First-principles data

CdMgRb2F6 (Fm-3m, cubic), (001) biaxial strain, ε = +0.75% by HSEsol → theoretical smallest direct gap 7.123 eV
Be2LiNaSb2 (P-3m1, trigonal), +1.2% uniaxial deformation along [11-20] by evGW0@r2SCAN → theoretical smallest direct gap 2.269 eV
Mg3Zn2Te5 (I-4m2), +2.25% uniaxial strain along [001], other dimensions held by mBEEF → theoretical smallest direct gap 2.237 eV
Zn2SnTe4 (I-4) by HSE06 → theoretical smallest direct gap 1.239 eV, hole mass (harmonic mean over directions) 0.242 m_e, shear modulus (Hill average) 18.46 GPa, Young's modulus (Hill average) 45.75 GPa, elastic constant C11 45.71 GPa, elastic constant C12 24.18 GPa
MgGeS2 (P63mc, hexagonal) by r2SCAN0 → theoretical smallest direct gap 3.660 eV
Pb5CdSe6 (C2/m) by HSE06 → theoretical smallest direct gap 1.225 eV, hole mass (harmonic mean over directions) 0.465 m_e
CaSrCs2I2Br4 (I4/mmm, tetragonal) by HSE06 → theoretical smallest direct gap 5.115 eV
ZnSn2HgS4 (C2/m, monoclinic) by rev-vdW-DF2 → theoretical smallest direct gap 0.766 eV
HfZrTiS6 (P3m1), +1.5% uniaxial strain along [11-20], other dimensions held by r2SCAN+D3(BJ) → theoretical smallest direct gap 0.615 eV
Ba2Nb2O7 (C2/m), at 4 GPa by mBJ → theoretical smallest direct gap 4.852 eV
PbLi2GeTe4 (I-42m, tetragonal) by SOGGA11-X → theoretical smallest direct gap 2.702 eV
Al2GaAs2Sb (Imm2, orthorhombic), (010)-plane biaxial strain: +3.6%, cell clamped out of plane by PBEsol → theoretical smallest direct gap 0.551 eV
TlAlPAs (P3m1), on the lattice of InAlPAs by EV93 → theoretical smallest direct gap 0.351 eV
HfCa2S4 (I4/mmm, tetragonal) by r²SCAN → theoretical smallest direct gap 1.008 eV
SiF4 (I-43m, cubic), under an applied pressure of 6 GPa by MVS → theoretical smallest direct gap 10.40 eV
ZnSiN2 (I-42d), +1% biaxial strain in the (001) plane, other dimensions held by DD-r2SCANH → theoretical smallest direct gap 5.347 eV
CaMg2H6 (P4/mmm) by HSE06 → theoretical smallest direct gap 3.437 eV
Sn5SSe2Te2 (R3m, rhombohedral) by HISS (remark: doubtful: this method may have relaxed the cell to another structure than the given one) → theoretical smallest direct gap 0.496 eV
ordered ZnCl1.5Br0.5 (Pmm2, orthorhombic) by r2SCAN+D3(BJ) → theoretical smallest direct gap 3.775 eV
Hf2TaIrO8 (Cmm2) by HSE06 → theoretical smallest direct gap 2.493 eV
Ta2O5 (C2/m), -1% biaxial strain in the (100) plane by HSE06 → theoretical smallest direct gap 4.373 eV [expt.: unstrained Ta2O5 (Amm2): band gap = 4.0 eV (powder, diffuse reflectance)]
HfBi2CdO6 (R3, rhombohedral), with the lattice vectors of MgBi2HfO6 by TPSSh → theoretical smallest direct gap 3.918 eV
Li4K2AsSb (Pmm2, orthorhombic) by HISS → theoretical smallest direct gap 1.555 eV, hole mass (harmonic mean over directions) 0.402 m_e, shear modulus (Hill average) 12.65 GPa, Young's modulus (Hill average) 31.23 GPa, Poisson's ratio (Hill average) 0.235, longitudinal speed of sound in a polycrystal 3.845 km/s
GaYNa2S4 (I-4, tetragonal) by evGW@r2SCAN → theoretical smallest direct gap 5.641 eV